1. alpha-titanium (space group P63/mmc, hexagonal): OFR2 bulk modulus B_0 121 GPa [lab value: bulk modulus 105 GPa (polycrystal, 298 K)]
2. TmPO4 (space group I41/amd): GGA-PBEsol bulk modulus B_0 159 GPa [lab value: bulk modulus 144 GPa (zircon, 300 K, high-pressure XRD)]
3. half-Heusler niobium iron antimonide, at the r²SCAN equilibrium geometry: RPA bulk modulus B_0 167 GPa
4. α-alumina: r2SCAN+D3 bulk modulus B_0 261 GPa [lab value: bulk modulus 251 GPa (trigonal, polycrystal, 293 K)]
5. α-Sn (space group Fd-3m): SCAN bulk modulus B_0 42 GPa [lab value: bulk modulus 42.5 GPa (semiconducting form)]
6. lanthanum calcium oxyborate (space group Cm, monoclinic): HSE06+D3 bulk modulus B_0 107 GPa
7. ReB4 (space group P63/mmc): optB88-vdW, Reuss's bound, as under hydrostatic pressure bulk modulus B_0 294 GPa
8. rock salt cesium fluoride (space group Fm-3m, cubic): PBE0 bulk modulus B_0 22 GPa [lab value: bulk modulus 25 GPa (295 K, average of room-temperature measurements in Landolt-Börnstein)]
9. skutterudite CeOs4P12: PBE0 bulk modulus B_0 201 GPa [lab value: bulk modulus 150 GPa (filled skutterudite, LaFe4P12 type, x-ray diffraction)]
10. alpha-strontium phosphate: r2SCAN0 bulk modulus B_0 101 GPa [lab value: bulk modulus 89.5 GPa (powder, room-temperature synchrotron XRD in multianvil press to 20 GPa)]
11. bcc molybdenum: r2SCANh bulk modulus B_0 285 GPa [lab value: bulk modulus 273 GPa (bcc)]
12. BaV2O6·H2O (space group P212121, orthorhombic): vdW-DF3-opt2, Reuss's bound, as under hydrostatic pressure bulk modulus B_0 32 GPa